We ran r2SCAN meta-GGA on TaScBa2O6 (P4/mmm) (remark: doubtful) and found that its hole mass (harmonic mean over directions) is 0.836 m_e.

When PdTi2 (I4/mmm) is measured, the volume is 16.00 Å³/atom (diffraction). We ran GGA-PBEsol on C11b PdTi2 and found that its volume is 15.5 Å³/atom.

We ran r2SCAN meta-GGA on Hg2STe (P3m1) and found that its density is 7.602 g/cm³, its mean distance to the nearest neighbour is 2.651 Å, its lattice constant a is 4.419 Å, its lattice constant c is 21.73 Å and its mean distance from the Hg site to its 4 nearest neighbours is 2.715 Å.

When Sr2SiS4 (P21/m) is calculated with GGA-PBEsol (remark: without LO-TO splitting), the highest zone-center phonon is 538 cm-1.

When InAg2PdCo (P3m1) is calculated with HSE06 hybrid DFT, the formation energy is -0.10 eV/atom.

When Cd2KCsSPo2 (Cm) is calculated with GGA-PBEsol (remark: doubtful), the mean electronic relative permittivity is 7.061 and the long-wavelength refractive index (mean over directions) is 2.657.

When Bi2ScNaO6 (R3) is calculated with MACE-MPA-0 (machine-learned potential) (remark: without LO-TO splitting), the highest zone-center phonon is 528 cm-1.

When SnRhTi (P63/mmc) (in the TiRhGe lattice) is calculated with GGA-PBEsol, the resistivity from phonons at 300 K (in the basal plane) is 30.68 μΩ cm, the resistivity from phonons at 300 K (along c) is 9.593 μΩ cm, the electron-phonon coupling constant λ is 0.465 and the electrons' mean free path at 300 K is 5.462 nm.